compound, symmetry, case, functional, remark, result, experiment
ZrMoS3Te, P3m1, -, PBE+D3(BJ), -, "average DOS within approximately ±0.2 eV of the Fermi level 0.621 states/eV per atom; direction-averaged ωp 2.327 eV; ħω_p,ab 2.842 eV; Drude ħω_p (c-axis component) 0.311 eV; direction-averaged ρλ 22.48 10⁻¹⁶ Ω m²; product of resistivity and electron mean free path in the ab plane 15.34 10⁻¹⁶ Ω m²", -
Al8Te2Se3S3, Cm, -0.75% biaxial strain in the (100) plane, PET-OMAD-S+D3(BJ) (machine-learned potential), -, V/N 23.4 Å³/atom, -
MoP, P-6m2, -1% biaxial strain in the (0001) plane, GGA-PBE, -, V/N 14.4 Å³/atom, unstrained MoP (P-6m2): volume 14.35 Å³/atom (diffraction)
ZnTiMoO6, Cm, -, RPBE, -, V/N 12.7 Å³/atom, -
Li2TaNbO6, R-3, -, vdW-DF-cx, doubtful: it includes the strain energy of another functional's geometry, ΔEf -2.70 eV per atom, -
wurtzite lithium chloride, -, -, GGA-PBE, -, V/N 21.1 Å³/atom, LiCl (Fm-3m): volume 17.00 Å³/atom (diffraction)
ordered Ga0.5In0.5N, P4/mmm, -, GGA-PBE, -, ΔEf 0.27 eV per atom, -
beta-trigermanium tetranitride, -, -, r2SCAN meta-GGA, -, average electron effective mass 0.25 mₑ, -
SrAl2SnO6, R32, at 7.5 GPa, SevenNet-0 (machine-learned potential), -, V/N 10.2 Å³/atom, -
Si3As3N, P6_3/m, -1.5% biaxial strain in the (0001) plane, r2SCAN meta-GGA, -, V/N 20.0 Å³/atom, -
Cd3S2Te, I-4m2, -, HSE03, -, calculated Eg (direct) 1.171 eV, -
Nb2OC, Imm2, -, SevenNet-0 (machine-learned potential), -, ΔEf -0.94 eV per atom, -
copper dichloride, -, atomically thin sheet, GGA-PBE, -, workfunction 6.47 eV, -
Co2NBr, P3m1, -, GGA-PBEsol, doubtful, V/N 13.4 Å³/atom, -
ordered Hf0.5Ti1.5N, Pmn2_1, -, WC, -, average DOS within approximately ±0.4 eV of the Fermi level 0.515 states/eV per atom, -
WReSe4, P2_1/m, at 2 GPa, PBE+D3(BJ), -, average DOS within approximately ±0.4 eV of the Fermi level 0.319 states/eV per atom, -
WSTe, -, "sheet, -0.5% biaxial strain in its plane", r2SCAN meta-GGA, doubtful, conduction band minimum below the vacuum level 3.05 eV, -
LiCrS2, C2/m, -, GGA-PBEsol, -, lattice parameter along the a axis 5.819 Å; length of lattice vector b 3.440 Å; length of lattice vector c 5.958 Å; mass density 3.426 g cm⁻³; average nearest-neighbor distance 2.418 Å; interaxial angle β in the conventional cell 90.45 deg, "LiCrS2 (ordered NiAs type, P-3m1): density 3.26 g/cm³ (X-ray density, X-ray diffraction)"
Na3Cl2Br, I4/mmm, +3% biaxial strain in the (110) plane, PW91, without LO-TO splitting, maximum zone-center phonon frequency (no LO-TO splitting) 183 cm⁻¹, -
InGa7Se4S4, Cm, "+2% uniaxial strain along [010], other dimensions held", HSE06@PBE, -, calculated band gap 1.62 eV, -
ilmenite-type zinc tin trioxide, R-3, +3% biaxial strain in the (0001) plane, PET-OMat-S (machine-learned potential), without LO-TO splitting, maximum zone-center phonon frequency (no LO-TO splitting) 552 cm⁻¹, -
CoPtCu, P3m1, +3% biaxial strain in the (0001) plane, GGA-PBE, -, average DOS within approximately ±0.2 eV of the Fermi level 1.086 states/eV per atom; Fermi-surface average of vF 3.176 10⁵ m/s; spin polarisation near the Fermi level -64.37 %; largest single-site spin moment (m_max) 1.824 μ_B; energy relative to the unstrained structure 26.74 meV/atom; average of the two in-plane principal stresses (tension taken as positive) 9.837 GPa, -
ordered Zn3P1.5As0.5, R-3m, -, DFT-LDA, -, average DOS within approximately ±0.2 eV of the Fermi level 0.181 states/eV per atom, -
BaSrRuO4, I4mm, "+2% biaxial strain in the (001) plane, other dimensions held", PET-MAD-S 1.6 (machine-learned potential), -, energy relative to the unstrained structure 11.31 meV/atom; average of the two in-plane principal stresses (tension taken as positive) 5.982 GPa, -
lithium metatantalate, R-3c, -, revPBE, -, ΔEf -2.64 eV per atom, "LiTaO3 (rhombohedral, R3c): formation enthalpy -2.935 eV/atom (powder, 298 K, oxide melt solution calorimetry with thermochemical cycle)"
cadmium metastannate, C2/m, +1.2% uniaxial strain along [010], r2SCAN meta-GGA, -, longest Sn bond length in the first coordination shell 2.266 Å; average Poisson strain -0.384 %, -
SnWS4, Imma, -, MACE-MPA-0 (machine-learned potential), -, lowest optical phonon frequency at Γ (imaginary shown as negative) -154.5 cm⁻¹, -
caesium dihydrogen phosphate, P2_1, -0.8% biaxial strain in the (001) plane, r2SCAN meta-GGA, -, lowest optical phonon frequency at Γ (imaginary shown as negative) 44.81 cm⁻¹; average high-frequency dielectric constant 2.327; polarization-averaged long-wavelength refractive index 1.525, "unstrained CsH2PO4 (P21/m): refractive index 1.508 (at 589 nm, least principal value, optical microscopy)"
MnCrF4, Cmmm, -, PET-OMat-S (machine-learned potential), -, V/N 13.6 Å³/atom, -
CdZn2S3, P3m1, "+1.6% biaxial strain in the (0001) plane, other dimensions held", Stillinger-Weber (force field), -, energy relative to the unstrained structure 6.618 meV/atom; average of the two in-plane principal stresses (tension taken as positive) 3.052 GPa, -
MoSeTe, P-6m2, +2% biaxial strain in the (0001) plane, rev-vdW-DF2, doubtful, energy relative to the unstrained structure 9.500 meV/atom, -
NiOCl, -, "atomically thin sheet, on the lattice of CrOCl", DFT-LDA, -, average DOS within approximately ±0.2 eV of the Fermi level 0.773 states/eV per atom, -